First-principles data

tetragonal double perovskite Sr2CdWO6 in I4/m, tetragonal by r2SCAN → theoretical band gap 3.55 eV
Tc2N in P63/mmc, hexagonal by r2SCAN+rVV10 → theoretical band gap 0.00 eV
ZnAlSbTe in Pmn21, orthorhombic by HSE06 → theoretical band gap 2.13 eV
AgPN2 in I-42d, tetragonal by G0W0 with spin-orbit coupling → theoretical band gap 3.41 eV
Ba3(AsO4)2 in R-3m by an optimally tuned hybrid with spin-orbit coupling → theoretical band gap 7.52 eV
Sc2Co3Cu in R-3m, rhombohedral by r2SCAN → theoretical band gap 0.00 eV
Sr6CdHf(BO3)6 in R-3 by DD-RSH-CAM with spin-orbit coupling → theoretical band gap 8.05 eV
monazite-type calcium sulphate by HSE06 → theoretical band gap 8.21 eV
BaZnF4 in Cmc21 by HSE06 → theoretical band gap 7.16 eV
CaAl2P2 in P63/mmc, hexagonal by HSE06 → theoretical band gap 0.84 eV
Sc3NCl3 in R-3 by r2SCAN+rVV10 → theoretical band gap 0.00 eV
half-Heusler TiPtGe by DD-RSH-CAM with spin-orbit coupling → theoretical band gap 1.31 eV
BCTSe in Ama2, orthorhombic by an optimally tuned hybrid with spin-orbit coupling → theoretical band gap 1.83 eV [measured: optical gap = 1.72 eV (roughly, at an unstated temperature)]
Nb6Cu7 in R-3m, rhombohedral by r2SCAN → theoretical band gap 0.00 eV
α-tin(II) sulfide in Pnma, orthorhombic by HSE06 → theoretical band gap 1.16 eV [measured: band gap = 1.07 eV (orthorhombic, ceramic)]
Sn2Te5 in C2/m by TASK → theoretical band gap 0.80 eV
C15 LaNi2 in Fd-3m, cubic by r2SCAN → theoretical band gap 0.00 eV [measured: LaNi2 (phase not stated): band gap = 0 eV (a metal, no gap)]
DyBi2O4Br in P4/mmm, tetragonal by r2SCAN+rVV10 (remark: 4f levels left out) → theoretical band gap 1.70 eV
MgIrF6 in R-3, rhombohedral by HSE06 → theoretical band gap 2.11 eV
α-strontium orthophosphate in R-3m, rhombohedral by HSE06 → theoretical band gap 7.40 eV
Sr3Al2As4 in C2/c by HSE06 → theoretical band gap 1.78 eV
Sc5Si2Te2 in Cmce by r2SCAN → theoretical band gap 0.00 eV
stillwellite-type barium borophosphate by PBE0 → theoretical band gap 8.28 eV
MgZn3O4 in Cm by DD-r2SCANH with spin-orbit coupling → theoretical band gap 4.21 eV [measured: MgZn3O4 (alloy, P63mc): band gap = 3.83 eV (film, optical absorption)]
molybdenum sulfoselenide in P-3m1, trigonal by HSE06 → theoretical band gap 1.29 eV [measured: MoSeS (P3m1): optical gap = 1.78 eV (film, 1 layer, 0 K, photoluminescence of the neutral exciton)]
Sr3LaTa3O12 in R3m by HSE06 → theoretical band gap 4.82 eV
MnRhGe in Pnma, orthorhombic by r2SCAN → theoretical band gap 0.00 eV
TlTeI3 in P1, triclinic by HSE06 → theoretical band gap 2.27 eV
AgZn2InS4 in I-42m, tetragonal by an optimally tuned hybrid with spin-orbit coupling → theoretical band gap 2.59 eV [measured: Ag0.5In0.5ZnS2 (alloy): optical gap = 1.95 eV (solid solution of ZnS and AgInS2)]
SnSb3 in R-3m by r2SCAN → theoretical band gap 0.00 eV
ordered CdTe0.25S0.75 in I-42m, tetragonal by HSE06 → theoretical band gap 1.82 eV
ordered Sc0.5In0.5N in P-4m2, tetragonal by HSE06 → theoretical band gap 2.29 eV